Simulation summary

## TiMoN in I-4m2
RPBE results
volume: 12 Å³ per atom

## tantalum (Ta) in Im-3m
DFT (PBE) results
volume: 18 Å³ per atom
experimental value: volume 18.06 Å³/atom (diffraction)

## CaBe2P2 in P-3m1
DFT-LDA results
volume: 15 Å³ per atom

## TaGe3 in I4/mmm
SevenNet-l3i5 (machine-learned potential) results
volume: 17 Å³ per atom

## sphalerite zinc telluride
DFT (PBE) results
volume: 29 Å³ per atom
experimental value: volume 28.22 Å³/atom (diffraction)

## zinc-blende gallium antimonide in F-43m
DFT (PBEsol) results
volume: 29 Å³ per atom

## cubic boron arsenide in F-43m
DFT (PBEsol) results
volume: 14 Å³ per atom
experimental value: volume 13.63 Å³/atom (diffraction)

## K3NaI4 in Pm-3m
DFT (PBEsol) results
volume: 40 Å³ per atom

## lutetium oxyfluoride (LuOF) in R-3m
DFT (PBEsol) results
volume: 12 Å³ per atom

## rock-salt strontium sulfide in Fm-3m, at 2 GPa
DFT (PBEsol) results
volume: 26 Å³ per atom
experimental value: SrS (Fm-3m) at ambient pressure: volume 27.26 Å³/atom (diffraction)

## cadmium selenide (CdSe) in Fm-3m
PBE+D3 results
volume: 23 Å³ per atom
experimental value: CdSe (P63mc): volume 28.05 Å³/atom (diffraction)

## wurtzite indium nitride
GFN1-xTB (tight binding) results
volume: 17 Å³ per atom
experimental value: volume 15.39 Å³/atom (diffraction)

## CaCu5-type YCu5 in P6/mmm
DFT-LDA results
volume: 14 Å³ per atom
experimental value: volume 14.76 Å³/atom (diffraction)

## Cs2NaVCl6 in Fm-3m
PET-OMat-S (machine-learned potential) results
volume: 29 Å³ per atom
experimental value: volume 27.72 Å³/atom (296 K, diffraction)

## rutile GeO2 in P42/mnm, at 1.5 GPa
DFT (PBE) results
volume: 10 Å³ per atom
experimental value: GeO2 (P42/mnm) at ambient pressure: volume 9.23 Å³/atom (diffraction)

## hcp Y in P63/mmc, at 4.5 GPa
PW91 results
volume: 30 Å³ per atom
experimental value: Y (P63/mmc) at ambient pressure: volume 33.01 Å³/atom (diffraction)